Simulation summary

Ga2MgSe2Te2 in C2, -1% isotropic strain within the (100) plane by PBEsol => lowest zone-center optical phonon frequency (negative if imaginary) 56.24 cm^-1, average high-frequency dielectric constant 8.237, orientationally averaged refractive index in the long-wavelength limit 2.870
BaFLaS2 in P4/nmm, +0.5% isotropic strain within the (100) plane by HSE06 => lowest zone-center optical phonon frequency (negative if imaginary) 14.59 cm^-1
AlP in P42/mnm, -3% biaxial strain in the (100) plane by r2SCAN+D3(BJ)-ATM => lowest zone-center optical phonon frequency (negative if imaginary) 61.67 cm^-1, average high-frequency dielectric constant 7.276, orientationally averaged refractive index in the long-wavelength limit 2.697 [lab value: unstrained AlP (F-43m): electronic permittivity = 7.54; unstrained AlP (zincblende, F-43m): refractive index = 3 (300 K)]
GeMg2O4 in Imma, under uniaxial strain of +2% in the [001] direction by rigid-ion Morse (force field) => lowest zone-center optical phonon frequency (negative if imaginary) 146.4 cm^-1
TaCoIrAl in Pmmm, on the lattice of TaRuIrAl by HSE06 (remark: doubtful) => lowest zone-center optical phonon frequency (negative if imaginary) 85.62 cm^-1
TaPd2 in Immm, +3.6% biaxial strain in the (001) plane by HSE06 => lowest zone-center optical phonon frequency (negative if imaginary) 103.4 cm^-1
Ca2GaIn3Te8 in Pm, +1.2% isotropic strain within the (010) plane by r2SCAN => lowest zone-center optical phonon frequency (negative if imaginary) 20.59 cm^-1
TiPdZn2 in F-43m by PET-MAD-S 1.6 (machine-learned potential) => lowest zone-center optical phonon frequency (negative if imaginary) 133.8 cm^-1
CSi6Sn3 in Imm2 by PBEsol => lowest zone-center optical phonon frequency (negative if imaginary) 52.91 cm^-1
In2SbGaAlAs5 in Cm, +4.5% uniaxial strain along [001], other dimensions held by r2SCAN => lowest zone-center optical phonon frequency (negative if imaginary) 43.83 cm^-1
SeZn in R3m by Stillinger-Weber (force field) => lowest zone-center optical phonon frequency (negative if imaginary) 52.11 cm^-1
Li2MgSiTe4 in I-42m by r2SCAN => lowest zone-center optical phonon frequency (negative if imaginary) 51.05 cm^-1, average high-frequency dielectric constant 5.612, orientationally averaged refractive index in the long-wavelength limit 2.369
HfMnTi4 in C2/m, -2.4% isotropic strain within the (001) plane by r2SCAN => lowest zone-center optical phonon frequency (negative if imaginary) 110.7 cm^-1
CoLaY in Immm by r2SCAN => lowest zone-center optical phonon frequency (negative if imaginary) 54.85 cm^-1
Al3Ga5P8 in P3m1 by PET-OMat-S (machine-learned potential) => lowest zone-center optical phonon frequency (negative if imaginary) 38.42 cm^-1, orientation-averaged phonon thermal conductivity at 300 K 44.94 W/(m·K), lattice thermal conductivity perpendicular to the c axis at 300 K 52.54 W/(m·K), c-axis κ_lat at 300 K 29.75 W/(m·K), direction-averaged lattice contribution to the thermal conductivity at 300 K with every element isotopically pure 46.29 W/(m·K)
BiKO6Ti2 in P4mm by r2SCAN (remark: doubtful) => lowest zone-center optical phonon frequency (negative if imaginary) 82.73 cm^-1